Computed values

Task: estimate the r2SCAN result for InSb₂Se₄Br (C2/m, No. 12).
Answer: E_form -0.51 eV per atom

Task: estimate the BEEF-vdW result for B2 ScPt (Pm-3m).
Answer: V/N 18.2 Å³ per atom
When it is measured, the volume is 17.48 Å³/atom (diffraction).

Task: estimate the revPBE result for Rh₂VSn (I4/mmm, No. 139).
Answer: V spin moment 1.29 Bohr magnetons

Task: estimate the BEEF-vdW result for lanthanum oxide bromide (P4/nmm, No. 129).
Answer: length of lattice vector a 4.116 Å and cell parameter along the c axis 8.687 Å
Measurements on it find a = 4.145, c = 7.359 Å (PbFCl type).

Task: estimate the AM05 result for KInS₂ (C2/c, No. 15).
Answer: length of lattice vector a 11.087 Å, lattice parameter b 11.088 Å, cell parameter along the c axis 15.126 Å and unit cell parameter beta 100.60 °

Task: estimate the rVV10 result for dimagnesium silicide (Fm3̄m, No. 225).
Answer: K0 53 GPa
In experiments on it, the bulk modulus is 57 GPa.

Task: estimate the PBE0 result for indium trihydroxide (R3̄, No. 148).
Answer: computed smallest valence-to-conduction band separation at the same k-point 5.50 eV
Experimentally, In(OH)3 (cubic, Im-3) has a band gap of 4.99 eV (powder, UV-vis diffuse reflectance).

Task: estimate the revPBE result for Cs₂Sb (Pnma, No. 62) (remark: it relaxed far from the starting structure).
Answer: length of lattice vector a 17.052 Å, lattice parameter b 6.693 Å and cell parameter along the c axis 11.513 Å
Experiment gives it a = 15.985, b = 6.319, c = 10.995 Å (diffraction, on the paper's own axes).

Q: What does r²SCAN+D4 give for argyrodite-type Ag₇AsS₆?
A: The V/N is 20.3 Å³ per atom.
As measured, it has a volume of 20.52 Å³/atom (diffraction).

Task: estimate the PBE result for sanmartinite (zinc tungsten oxide).
Answer: V/N 11.4 Å³ per atom
Experimentally, it has a volume of 11.07 Å³/atom (293 K, diffraction).

Q: What does vdW-DF2 give for EuIr₂Si₂ (I4/mmm, No. 139)?
A: The net spin moment is 1.37 μB per atom.

Q: What does B3LYP give for fluorapatite (pentacalcium fluoride triphosphate)?
A: The K0 is 83 GPa.
Experiment gives it a bulk modulus of 98 GPa (fluorapatite).